compound; space group; case; theory; result; expt.
Pb₅Cd₂Se₂Te₅; Cm; sulfur dopant on a tellurium site (site 4 of 5), 1 in 15; r2SCAN meta-GGA; "lattice constant a 7.713 Å; lattice constant b 4.443 Å; lattice constant c 25.51 Å; mean distance from the doped site to its 6 nearest neighbours 2.919 Å; change in volume per atom -0.650 %"; -
Mg₄AuCu; I422; -; r2SCAN meta-GGA; "lattice constant a 6.485 Å; lattice constant c 5.381 Å"; -
CaSnHgO2Cl2; Cm; -; HSE06 hybrid DFT; "lattice constant a 11.99 Å; lattice constant b 3.674 Å; lattice constant c 7.697 Å; density 5.325 g/cm³; mean distance to the nearest neighbour 2.344 Å; mean distance from Sn to its 3 nearest neighbours 2.208 Å"; -
Sn₄S₅SeTe₂; Pm; -; r²SCAN+D3(BJ); "lattice constant a 6.541 Å; lattice constant b 3.777 Å; lattice constant c 12.46 Å"; -
Ti₂GaC MAX phase; -; platinum dopant on a titanium site, 1 in 16; r2SCAN meta-GGA; "lattice constant a 3.059 Å; lattice constant c 13.33 Å; mean distance from the doped site to its 3 nearest neighbours 2.232 Å; change in volume per atom -0.834 %"; -
TaMoS₃Se; P3m1; -; r²SCAN+D3(BJ); "lattice constant a 3.279 Å; lattice constant c 24.90 Å"; -
wolframite-type MgWO₄; -; germanium dopant on a tungsten site, 1 in 8; HSE06 hybrid DFT; "lattice constant a 4.677 Å; lattice constant b 5.678 Å; lattice constant c 4.926 Å; mean distance from the doped site to its 6 nearest neighbours 1.895 Å; change in volume per atom -0.256 %"; -
CdZn₂STe₂; I4̄m2; -; r2SCAN meta-GGA; "lattice constant a 4.252 Å; lattice constant c 18.12 Å"; -
Sc₃InAl₄N₈; Cm; germanium dopant on an aluminum site (site 4 of 4), 1 in 8; r2SCAN meta-GGA; "lattice constant a 19.99 Å; lattice constant b 3.042 Å; lattice constant c 5.333 Å; mean distance from the doped site to its 6 nearest neighbours 2.103 Å; change in volume per atom 0.428 %"; -
RbLi₂F₃; I4/mmm; -; HSE06 hybrid DFT; "lattice constant a 3.875 Å; lattice constant c 9.896 Å; density 3.494 g/cm³; mean distance to the nearest neighbour 2.080 Å; shortest distance between two atoms 1.899 Å"; -
alpha-PbO2-type GeO₂; Pbcn; lead dopant on a germanium site, 1 in 8; HSE06 hybrid DFT; "lattice constant a 4.391 Å; lattice constant b 5.402 Å; lattice constant c 4.855 Å; mean distance from the doped site to its 6 nearest neighbours 2.095 Å; change in volume per atom 5.615 %"; -
Y₃Co; Pnma; -; DFT (PBEsol); "lattice constant a 6.856 Å; lattice constant b 9.336 Å; lattice constant c 6.174 Å; density 5.473 g/cm³; mean distance to the nearest neighbour 2.670 Å; shortest distance between two atoms 2.623 Å"; a = 7.024, b = 9.429, c = 6.358 Å (single crystal, 180 K, single-crystal neutron diffraction, on the paper's own axes)
Mg₂SeTe; Cm; copper dopant on a magnesium site (site 4 of 4), 1 in 16; HSE06 hybrid DFT; "lattice constant a 14.55 Å; lattice constant b 4.402 Å; lattice constant c 7.493 Å; mean distance from the doped site to its 4 nearest neighbours 2.518 Å; change in volume per atom -1.293 %"; -
ZrPd₁₄Sn; P4/mmm; -; r2SCAN meta-GGA; "lattice constant a 5.614 Å; lattice constant c 7.857 Å"; -
Sb4Te3; R-3m; -; r2SCAN meta-GGA; "lattice constant a 4.320 Å; lattice constant c 43.34 Å"; a = 4.26, c = 41.55 Å (laitakarite type)
Al2SbAs; Cmmm; -; HSE06 hybrid DFT; "lattice constant a 9.973 Å; lattice constant b 10.43 Å; lattice constant c 4.198 Å; density 3.813 g/cm³; mean distance to the nearest neighbour 2.516 Å; mean distance from Al to its 4 nearest neighbours 2.568 Å"; -
Mo3VSe8; Pmm2; S substituting for Se (site 2 of 4), 12.5% S; r²SCAN+D3(BJ); "lattice constant a 3.289 Å; lattice constant b 12.74 Å; lattice constant c 5.702 Å; mean distance from the doped site to its 3 nearest neighbours 2.381 Å; change in volume per atom -1.715 %"; -
PtNi3; R-3m; -; r2SCAN meta-GGA; "lattice constant a 2.613 Å; lattice constant c 24.66 Å; density 12.68 g/cm³; mean distance to the nearest neighbour 2.495 Å; shortest distance between two atoms 2.456 Å"; -
In₃TiGa₅Sb₉; P1; close pair; HSE06 hybrid DFT; "lattice constant a 9.976 Å; lattice constant b 9.930 Å; lattice constant c 12.63 Å; shortest distance between the two Ti atoms 4.341 Å"; -
ScTiAg₄; P4/mmm; platinum dopant on a silver site (next to 5 Ag, 4 Sc and 1 Ti), 1 in 16; r2SCAN meta-GGA; "lattice constant a 3.455 Å; lattice constant c 8.853 Å; mean distance from the doped site to its 10 nearest neighbours 2.858 Å; change in volume per atom -0.597 %"; -
Mg₆Pt₂Ag; P3̄m1; -; r2SCAN meta-GGA; "lattice constant a 4.607 Å; lattice constant c 8.618 Å; density 6.751 g/cm³; mean distance to the nearest neighbour 2.702 Å; shortest distance between two atoms 2.630 Å"; -
InSb; -; -; r2SCAN meta-GGA; "lattice constant a 6.558 Å; density 5.572 g/cm³; mean distance to the nearest neighbour 2.840 Å; mean distance from Sb to its 4 nearest neighbours 2.840 Å"; a = 6.47 Å (zinc blende, principal phase of zone-levelled In-Sb-Te ingot, X-ray diffraction), density 5770 kg/m³ (cubic -43m)
Ta2W3C5; Cm; Mo substituting for W (site 2 of 2), 1 in 9; r2SCAN meta-GGA; "lattice constant a 5.133 Å; lattice constant b 14.81 Å; lattice constant c 2.847 Å; mean distance from the doped site to its 6 nearest neighbours 2.217 Å; change in volume per atom -0.031 %"; -
TiCu₂Al; Fm3̄m; tantalum dopant on a copper site, 1 in 16; r2SCAN meta-GGA; "lattice constant a 6.024 Å; mean distance from the doped site to its 8 nearest neighbours 2.669 Å; change in volume per atom 2.223 %"; -
chalcopyrite AgGaSe2; I-42d; Sn substituting for Ga, 1 in 8; r2SCAN meta-GGA; "lattice constant a 6.031 Å; lattice constant c 11.21 Å; mean distance from the doped site to its 4 nearest neighbours 2.690 Å; change in volume per atom 2.439 %"; -
La2Pd3AgGe4; P-4m2; -; r2SCAN meta-GGA; "lattice constant a 4.396 Å; lattice constant c 10.27 Å"; -
Fe₂O₃; R3̄c; germanium dopant on an iron site, 1 in 16; r2SCAN meta-GGA; "lattice constant a 5.062 Å; lattice constant c 13.70 Å; mean distance from the doped site to its 6 nearest neighbours 1.923 Å; change in volume per atom 17.25 %"; -
Mg₂C₃; C2/m; aluminum dopant on a magnesium site, 1 in 24; r2SCAN meta-GGA; "lattice constant a 4.703 Å; lattice constant b 4.654 Å; lattice constant c 5.104 Å; mean distance from the doped site to its 6 nearest neighbours 2.236 Å; change in volume per atom -0.437 %"; -
stannite-type Cu₂HgGeS₄; -; -; DFT (PBEsol); "lattice constant a 5.461 Å; lattice constant c 10.44 Å"; a = 5.49, c = 10.55 Å (stannite, 300 K)
SnGe; P4̄m2; antimony dopant on a germanium site (next to 2 Ge and 2 Sn), 1 in 16; r2SCAN meta-GGA; "lattice constant a 4.371 Å; lattice constant c 12.33 Å; mean distance from the doped site to its 4 nearest neighbours 2.789 Å; change in volume per atom 2.059 %"; -
CaPb₄S₅; Immm; -; r2SCAN meta-GGA; "lattice constant a 4.180 Å; lattice constant b 5.929 Å; lattice constant c 21.02 Å"; -
D019 WIr₃; -; germanium dopant on a tungsten site, 1 in 6; r2SCAN meta-GGA; "lattice constant a 5.514 Å; lattice constant c 4.404 Å; mean distance from the doped site to its 12 nearest neighbours 2.757 Å; change in volume per atom -0.186 %"; -